First-principles data

At the rSCAN level, Pd1 Y1 (Cmcm) shows a DOS within ~0.2 eV of E_F of 0.655 states/eV per atom and an average Fermi velocity of 4.898 10⁵ m/s.

According to LDA, Pt1 Ti5 (Cmmm) (+2% uniaxial strain along [010]) has a calculated band gap of 0.00 eV.

At the r2SCAN level, Mn3Pt7 (C2/m) (spins ferromagnetic) shows a DOS within ~0.4 eV of E_F of 0.674 states/eV per atom, a spin polarization ratio near the Fermi energy of 16.38 % and a largest local spin magnetic moment μ_spin of 4.088 μ_B.

At the HSE06 level, Cl5 S1 Tl2 V1 (I4mm) (+3% biaxial strain in the (001) plane, other dimensions held) shows a calculated band gap of 2.07 eV.

According to PBEsol, Ba1 Pd2 Sb2 Zr1 (P-3m1) has a formation energy of -0.91 eV atom⁻¹.

At the PBEsol+SOC level, In2 La6 N1 (Fm-3m) shows a DOS within ~0.2 eV of E_F of 0.963 states/eV per atom.

At the PBEsol+DMFT level, Ru1 Ti3 (Fm-3m) (at 2.5 GPa) shows a highest long-lived on-site d-electron moment in the paramagnetic (PM) phase of 0.680 μ_B, a largest unscreened (instantaneous) d-shell local moment of 1.772 μ_B and a quasiparticle mass renormalization of 1.390.

According to SevenNet-0 (machine-learned potential), zinc-blende BeS (F-43m) (+0.75% biaxial strain in the (111) plane) has a V/N of 14.6 Å³/atom.

At the PBEsol level, Al3 Gd3 Ge2 Ni1 (P-62m) shows an optical reflectivity at a wavelength of 589 nm of 52.45 %, a RI at 589 nm of 3.738, an extinction coefficient k at 589 nm of 2.999, a RI at 193 nm of 1.199 and an extinction coefficient k at 193 nm of 2.228.

At the rVV10 level, Br1 O2 U1 (Cmcm) (+1.6% uniaxial strain along [100]) shows a net spin moment of 0.25 μB per atom.

At the PBEsol+DMFT level, C1 Li1 Ru3 (Pm-3m) shows a highest long-lived on-site d-electron moment in the paramagnetic (PM) phase of 0.308 μ_B, a largest unscreened (instantaneous) d-shell local moment of 1.587 μ_B and a quasiparticle mass renormalization of 1.434.

According to PBEsol, SnGe3SSe3 (Cm) has a B_0 of 47 GPa.

According to MACE-MPA-0 (machine-learned potential), Cu4CoAl5 (P4/mmm) has a formation energy of -0.27 eV atom⁻¹.

At the r2SCAN+D4 level, Ba1 H4 O4 P2 (Ccce) (+0.5% uniaxial strain along [001]) shows a calculated minimum direct energy gap of 5.703 eV.

At the mBEEF level, Se4 Te2 Ti1 W2 (P3m1) shows a DOS within ~0.2 eV of E_F of 0.317 states/eV per atom.

According to mBJ, SrP3 (C2/m) (at 3 GPa) has a calculated minimum direct energy gap of 0.214 eV.

At the rMS-RPBEl level, Al2 Mg3 P4 (C2/c) shows a hole eff. mass (directional harmonic avg.) of 0.460 m_e.

According to r2SCAN, Al4 Co5 Cu1 (P4/mmm) (at 5 GPa) has a unit-cell parameter a of 2.815 angstrom, a c lattice constant of 13.88 angstrom, a theoretical density of 7.039 g/cm3, a mean nearest-neighbour distance of 2.420 angstrom, a shortest Al–X distance (X in the first shell) of 2.413 angstrom and a longest Al bond length in the first coordination shell of 2.815 angstrom.

According to HSE06, Cl4 Cu2 Mn1 (I-4) has a theoretical density of 3.265 g/cm3, a mean nearest-neighbour distance of 2.356 angstrom, a unit-cell parameter a of 5.473 angstrom, a c lattice constant of 11.00 angstrom and a ⟨d⟩ from the Cu site to its 4 NNs of 2.352 angstrom.

At the PBEsol+DMFT level, Fe1 Ni2 Te4 (C2/m) (-1% biaxial strain in the (100) plane) shows a highest long-lived on-site d-electron moment in the paramagnetic (PM) phase of 0.484 μ_B, a largest unscreened (instantaneous) d-shell local moment of 1.726 μ_B and a quasiparticle mass renormalization of 1.390.

According to PET-MAD-S 1.6 (machine-learned potential), Nb3Ru3Ga2 (R3m) has a Hill shear modulus of 72.95 GPa, a polycrystalline Young's modulus (Hill) of 195.2 GPa, a C11 of 309.6 GPa, a C12 of 154.8 GPa, a C13 of 148.6 GPa and a C33 of 284.9 GPa.

At the HSEsol level, Li6 Si1 (R-3m) shows a calculated band gap of 0.00 eV.

According to rev-vdW-DF2, H2 O6 P2 Zr1 (P-3m1) has a calculated minimum direct energy gap of 4.269 eV.

At the HSE06 level, alpha-silicon nitride (P31c) shows a calculated band gap of 6.17 eV. Experimentally, it has an optical gap of 5.6 eV (powder, diffuse reflectance edge).

At the PBEsol level, Ba2 Cl6 Cu1 (I4/mmm) shows a DOS within ~0.2 eV of E_F of 0.330 states/eV per atom.

At the PBEsol level, NbSnSi6C4Ge4 (Amm2) shows a formation energy of 0.30 eV atom⁻¹.

At the LDA+SOC level, Mn3TeO6 (R-3) shows a net spin moment of 1.50 μB per atom.

At the rVV10 level, Mn2CoS2O4 (Cm) (+0.8% uniaxial strain along [010]) shows a calculated band gap of 0.00 eV.

According to PET-OMat-S (machine-learned potential), La6 Lu1 Se8 (Fm-3m) has a Hill shear modulus of 28.90 GPa, a polycrystalline Young's modulus (Hill) of 74.35 GPa, a C11 of 138.8 GPa, a C12 of 17.56 GPa, a C44 of 16.71 GPa and a Poisson's ratio (Voigt–Reuss–Hill average) of 0.286.

According to HSE06, Mo2Cu3 (P4/nmm) has a DOS within ~0.2 eV of E_F of 0.470 states/eV per atom.

At the vdW-DF3-opt2 level, Mo1 S2 Se2 Sn1 (C2/m) (on the lattice of HfSnS2Se2) shows a calculated band gap of 0.00 eV.

At the LDA level, Mg2Ga2S2Se3 (P-3m1) shows a V/N of 21.6 Å³/atom.